- In2AlAsSb2 (P3m1): MACE-MPA-0 (machine-learned potential) atomic volume 31.6 Å3/atom
- In3Al4P3As4 (R3m), at 4.5 GPa: PBE+D3(BJ) atomic volume 22.9 Å3/atom
- Sb2S2Te (I4/mmm), at 8 GPa: PET-OMat-S (machine-learned potential) atomic volume 23.0 Å3/atom
- HfZrW2N4O4 (Cm): PBE atomic volume 14.0 Å3/atom
- yttrium aluminum oxide (YAlO3) (R32), uniaxial strain ε = -2% along [0001]: MACE-MPA-0+D3(BJ) (machine-learned potential) atomic volume 11.4 Å3/atom [lab value: unstrained YAlO3 (P63/mmc): volume 12.34 Å³/atom (diffraction)]
- hexagonal FeTe (P63/mmc), P63/mmc before relaxation: PBEsol atomic volume 17.3 Å3/atom [lab value: volume 17.67 Å³/atom (diffraction)]
- In2Ga3P4As (Imm2), +1.6% biaxial strain in the (010) plane: PBE atomic volume 24.1 Å3/atom
- orthorhombic InS: PBEsol atomic volume 23.1 Å3/atom [lab value: volume 23.29 Å³/atom (diffraction)]
- ordered AuAl1.25Ga0.75 (P-42m): PBE atomic volume 18.9 Å3/atom
- CaSn (Cmcm): PBE+D3(BJ) atomic volume 29.7 Å3/atom
- Al2B3N4Sb (Cm), at p = 4.5 GPa: rev-vdW-DF2 atomic volume 11.2 Å3/atom
- Au (Im-3m): PBE atomic volume 18.3 Å3/atom [lab value: Au (Fm-3m): volume 16.88 Å³/atom (293 K, diffraction)]